How well do first-principles methods describe BaPdSi3 (I4mm)?

Debye temperature
- calculated, r²SCAN: 358 K
- measured: 344 K (polycrystal, calorimetric, low-temperature heat capacity)

Lattice constant c
- calculated, r²SCAN: 10.27 Å
- measured: 10.186 Å (X-ray powder diffraction)

Lattice constant a
- calculated, r²SCAN: 4.408 Å
- measured: 4.396 Å (X-ray powder diffraction)